| Formula | Symmetry | System | measured | Theory | Volume [A^3/atom] |
|---|---|---|---|---|---|
| ordered InP0.8Sb0.2 | No. 82 | - | - | GFN1-xTB (tight binding) | 27.8 |
| ordered GaP0.75As0.25 | No. 38 | at 3 GPa | - | PET-MAD-S 1.6 (machine-learned potential) | 20.1 |
| ZrTi2Ta2N5 | R3m | - | - | GGA-PBEsol | 10.3 |
| Al2 Ba1 O6 Sn1 | No. 121 | - | - | revTPSS | 11.0 |
| In5AlN6 | P3m1 | -1.5% biaxial strain in the (0001) plane | - | PET-MAD-S 1.6 (machine-learned potential) | 14.4 |
| ordered MoS0.25Se0.25Te1.5 | No. 6 | -1% uniaxial strain along [010] | - | PBE+D3(BJ) | 22.5 |
| Li2TaNbO6 | P4/m | at 6 GPa | - | PET-OMat-S (machine-learned potential) | 11.3 |
| O9 Pb3 Ti2 Zr1 | No. 99 | +1.5% biaxial strain in the (001) plane | - | GGA-PBE | 14.1 |
| ordered Zr0.5Ti0.5O2 | No. 119 | - | - | GGA-PBEsol | 12.8 |
| brookite TiO2 | Pbca | -0.8% biaxial strain in the (010) plane | unstrained TiO2 (Pbca): volume 10.72 Å³/atom (diffraction) | GFN1-xTB (tight binding) | 9.5 |
| Ca2N | R-3m | - | volume 24.02 Å³/atom (298 K, diffraction) | GGA-PBEsol | 23.2 |
| TiTaGeSi3 | C2 | at 6 GPa | - | GGA-PBE | 14.4 |